Cd3SeTe2 (#164) | GGA-PBEsol | volume per atom: 25.5 Å^3/atom
Ti4AgCu3 (Amm2) | GGA-PBEsol | volume per atom: 14.5 Å^3/atom
ordered Al0.75In0.25P (#38), uniaxial [100] strain of +0.75% | GFN1-xTB (tight binding) | volume per atom: 22.8 Å^3/atom
LuTaO4 (Cmmm) | GGA-PBE | volume per atom: 13.0 Å^3/atom [measured: LuTaO4 (P2/c): volume = 11.92 Å³/atom (diffraction)]
In3Ga5Se6S2 (#156), biaxial ε∥ = +1%, (0001) plane | PET-OMAD-S+D3(BJ) (machine-learned potential) | volume per atom: 24.2 Å^3/atom
WTiC (Pna21), +0.75% biaxial strain in the (001) plane | MACE-MPA-0 (machine-learned potential) | volume per atom: 12.8 Å^3/atom
Nb2Mo2Ge3Si5 (#38) | optB88-vdW | volume per atom: 15.2 Å^3/atom
K2ZrWCl6 (P-3m1) | GGA-PBE | volume per atom: 26.3 Å^3/atom